formula & symmetry & case & functional & volume [Å3/atom] & observed \\
\hline
Al$_2$PSb & R3m & - & r2SCAN+rVV10 & 24.6 & - \\
InGa$_5$P$_5$As & P3m1 & - & GGA-PBEsol & 21.4 & - \\
In$_2$Al$_3$As$_2$Sb$_3$ & R3m & - & r2SCAN+D4 & 28.7 & - \\
Ti$_4$Nb$_3$MoN$_4$ & I4mm & - & GGA-PBEsol & 12.3 & - \\
HfTiSi & P4/nmm & - & r2SCAN+rVV10 & 17.0 & - \\
BaCO$_3$ & C2/m & - & HISS+SOC & 15.6 & BaCO3 (Pnma): volume = 15.19 Å³/atom (diffraction) \\
NaTlSe2 & P-6m2 & - & r²SCAN & 29.2 & - \\
Mg2NF & I41/amd & at 20 GPa & LAK & 9.5 & Mg2NF (I41/amd) at ambient pressure: volume = 11.00 Å³/atom (diffraction) \\
Zr$_2$PtNiGe$_2$ & R3m & - & MACE-MPA-0 (machine-learned potential) & 18.5 & - \\
WOBr$_3$ & C2/m & ε_[100] = +1%, uniaxial & rVV10 & 25.4 & - \\
Bi2Se3 & P-3m1 & - & r2SCAN+D4 & 29.7 & Bi2Se3 (R-3m): volume = 28.38 Å³/atom (diffraction) \\
NaLi$_2$AgI$_4$ & I-42m & ε_[110] = -3%, uniaxial & r²SCAN & 35.9 & - \\